DFT results

Task: estimate the hybrid DFT (HSE06) result for Sr2CuF6 [Pba2].
Answer: calculated energy band gap 4.5 eV

Q: What does DFT (r2SCAN) give for Zr6PtP2 [P-62m]?
A: The calculated energy band gap is 0.0 eV.

Q: What does hybrid DFT (HSE06) give for Rh3B [Imm2]?
A: The calculated energy band gap is 0.0 eV.

Task: estimate the hybrid DFT (HSE06) result for Rb2NiCrSe4 [Fddd].
Answer: calculated energy band gap 1.4 eV

Task: estimate the r2SCAN+U result for CaYNiO4 [I4mm].
Answer: calculated energy band gap 0.0 eV

Q: What does GW (G0W0 from r2SCAN) give for BaHgSnS4 [Ama2]?
A: The calculated energy band gap is 3.2 eV.
Experimentally, it has a band gap of 2.77 eV (powder).

Task: estimate the hybrid DFT (HSE06) result for PuBr2 [P-3m1].
Answer: calculated energy band gap 0.0 eV

Task: estimate the DFT (r2SCAN) result for HfCrSi [P-62m].
Answer: calculated energy band gap 0.0 eV